At the WC level, Ti2HfBa3O9 [Pmm2] (+0.8% (001) biaxial strain) shows a calculated electronic band gap of 2.07 eV.
According to PBEsol, Ag2TaNbO6 [R3] (-1% biaxial strain in the (0001) plane) has a length of lattice vector a of 5.420 Å, a unit cell dimension c of 13.99 Å, a crystal density of 8.195 g/cm³, an average distance from each atom to its closest neighbor of 2.019 Å, a smallest first-neighbour distance of tantalum of 1.946 Å and a distance from Ta to its farthest first-shell neighbor of 2.040 Å.
According to SCAN, Hf2SrBaO6 [P4/mmm] has an effective mass of electrons of 0.48 m0.
According to RPBE, a two-dimensional structure of SnHfS2Se2 (uniaxially strained in-plane by +2%, normal to a shortest lattice vector) has a calculated electronic band gap of 0.00 eV.
According to MACE-MPA-0 (machine-learned potential), ordered RuSn0.5Si0.5 [P21] has a ΔEf of -0.30 eV atom⁻¹.
At the LDA level, FeNi3 [R-3m] ((11-20) biaxial strain, ε∥ = +1%, ε⊥ = 0) shows a magnetization M of 1.11 μB per atom. In experiments on unstrained FeNi3 (Pm-3m), the saturation moment per atom is 1.183 μB (magnetic induction).
According to PBEsol, ScYBN3 [Imm2] has a ΔEf of -0.95 eV atom⁻¹.
According to r2SCAN, ordered W0.375Mo0.625N [P-3m1] has a length of lattice vector a of 2.850 Å, a unit cell dimension c of 22.96 Å, a crystal density of 11.75 g/cm³, an average distance from each atom to its closest neighbor of 2.158 Å, a smallest first-neighbour distance of tungsten of 2.128 Å and a distance from W to its farthest first-shell neighbor of 2.215 Å.
According to PBEsol, AlCrWC [P63mc] has an average volume per atom of 12.0 Å³/atom.
According to PBEsol, CuIn2GeO6 [P-6m2] (+2.4% biaxial strain in the (0001) plane, other dimensions held) has a magnetization M of 0.11 μB per atom.
According to PBEsol, LiHfZr2 [Pmm2] (+1.5% uniaxial strain along [001]) has a length of lattice vector a of 2.993 Å, a b-axis length of 5.039 Å, a unit cell dimension c of 5.582 Å, a crystal density of 7.257 g/cm³, an average distance from each atom to its closest neighbor of 2.993 Å and a smallest first-neighbour distance of lithium of 2.993 Å.
At the PBE level, TaNbS5 [I4mm] (remark: doubtful: it includes the strain energy of another functional's geometry) shows a ΔEf of -0.53 eV atom⁻¹.
At the PBE level, Sn2CdMgO6 [R3] shows a calculated electronic band gap of 1.60 eV.
At the PBE level, K3Au3Sb2 [R-3m] (+1.5% uniaxial strain along [0001], other dimensions held) shows an average distance from each atom to its closest neighbor of 3.090 Å, a smallest first-neighbour distance of gold of 2.701 Å and a distance from Au to its farthest first-shell neighbor of 2.701 Å.
At the PBE level, MgKAs [P4/nmm] ((100) biaxial strain, ε∥ = +3%, ε⊥ = 0) shows an elastic strain energy of 9.013 meV per atom and a mean in-plane stress σ∥ (positive = tensile) of 1.623 GPa.
At the SevenNet-0 (machine-learned potential) level, Al2LuLaO6 [I-42m] (pressure: 1.5 GPa) shows an average volume per atom of 10.5 Å³/atom.
At the LDA level, GaIn2Sb2As [P3m1] shows a ΔEf of -0.12 eV atom⁻¹.
At the rigid-ion Morse (force field) level, Zr2SrBaO6 [P4/mmm] (sheared by +6.75% between the [100] and [001] axes) shows an elastic strain energy of 15.79 meV per atom and a shear stress σs of 5.178 GPa.
According to PBEsol, Si2N2O [Cmc21] (+2.4% biaxial strain in the (010) plane) has a calculated lowest direct band-gap energy E_dir of 4.504 eV.
According to PBE, Si3P4 [P63/m] (pressure: 4 GPa) has a volume change of -4.723 %.
According to TPSS, Ta2Nb4AsP5 [Cm] (+1% uniaxial strain along [001]) has an elastic strain energy of 0.988 meV per atom and a uniaxial stress σ (positive in tension) of 2.137 GPa.
According to PBE, Pt7Co6Fe [P4/mmm] (pressure: 10 GPa) has a magnetization M of 1.20 μB per atom.
According to PBE, GaIn3P3As [R3m] (+1% (0001) biaxial strain) has an elastic strain energy of 1.977 meV per atom and a mean in-plane stress σ∥ (positive = tensile) of 1.202 GPa.
According to revPBE, VInP2I2 [P-6m2] (remark: doubtful: it includes the strain energy of another functional's geometry) has a ΔEf of -0.11 eV atom⁻¹.